1. KLaHf2O6 (space group Fm-3m): GGA-PBE (remark: doubtful) hole conductivity effective mass (directional harmonic mean) 1.447 mₑ
2. SrSnSe2 (space group Imma): PET-MAD-S 1.6 (machine-learned potential) compression modulus 48 GPa
3. CsAgO (space group I4/mmm), initial structure: I4/m: GGA-PBE formation energy from the elements -0.75 eV atom⁻¹
4. LiNiP (space group P4/nmm): BLYP formation energy from the elements -0.62 eV atom⁻¹
5. RuCo5 (space group P-3m1), biaxially strained by -3.6% in the (0001) plane: DFT-LDA magnetic moment per atom 1.21 μB/atom
6. gamma-CuBr (space group F-43m): SevenNet-0+D3(BJ) (machine-learned potential) atomic volume 22.1 Å^3/atom [experimental value: volume = 23.09 Å³/atom (diffraction)]
7. Rb2KAsF6 (space group Fm-3m), shear strain of +2.25% between the [001] and [110] directions: GGA-PBEsol theoretical band gap Eg 4.44 eV
8. zinc-blende SiC, biaxially strained by -1.5% in the (111) plane: PBE0@PBE theoretical minimum direct band gap 6.313 eV [experimental value: unstrained SiC (cubic, F-43m): smallest direct gap = 6.0 eV (300 K)]